DFT results

[DFT-LDA] rhombohedral bismuth ferrite (R3c): largest local magnetic moment (spin contribution) = 3.352 μB [expt.: ordered moment = 3.75 μB (R3c, for Fe)]
[DFT (PBE)] Ba3IrMn2O9 (R3m): largest local magnetic moment (spin contribution) = 2.506 μB
[DFT-LDA] La4Al3FeO12 (Im-3m), +2.4% biaxial strain in (001), no Poisson relaxation: largest local magnetic moment (spin contribution) = 4.084 μB
[PBE+U] CaMnGeO5 (C2/c): largest local magnetic moment (spin contribution) = 3.110 μB
[HSE06 hybrid DFT] MnBr2, sheet: largest local magnetic moment (spin contribution) = 4.574 μB
[DFT-LDA] ReAg2Cl6 (R-3) (remark: not the ground state): largest local magnetic moment (spin contribution) = 2.171 μB
[PBE+U] Mn2GeMoO7 (Cm), -3% biaxial strain in (001), no Poisson relaxation: largest local magnetic moment (spin contribution) = 4.516 μB
[DFT-LDA] AgCrSe2 (silver chromium diselenide) (R3m): largest local magnetic moment (spin contribution) = 3.204 μB [expt.: ordered moment = 2.53 μB (for Cr, at 1.5 K, by neutron diffraction, on a powder)]
[PBE+U] MnNi7O12 (Im-3): largest local magnetic moment (spin contribution) = 4.640 μB
[DFT (PBEsol)] MnCr2S4 (manganese thiochromite) (C2/m), uniaxial strain ∥ [010]: +2.4%: largest local magnetic moment (spin contribution) = 3.634 μB, ΔE vs. the undeformed cell = 3.125 meV atom⁻¹, longitudinal stress in uniaxial tension (+) or compression (−) = 2.846 GPa [expt.: unstrained MnCr2S4 (Fd-3m): ordered moment = 4.7 μB (powder, for Mn, 4.2 K, neutron diffraction)]
[PBEsol+U] ilmenite-type MnNiO3 (R-3), +1.6% biaxial strain in the (0001) plane, other dimensions held: largest local magnetic moment (spin contribution) = 2.980 μB [expt.: unstrained MnNiO3 (R-3): ordered moment = 2.2 μB (for Mn, neutron diffraction)]
[AM05] CoNiO2 (P2/m), +2.4% biaxial strain in the (100) plane, other dimensions held: largest local magnetic moment (spin contribution) = 2.423 μB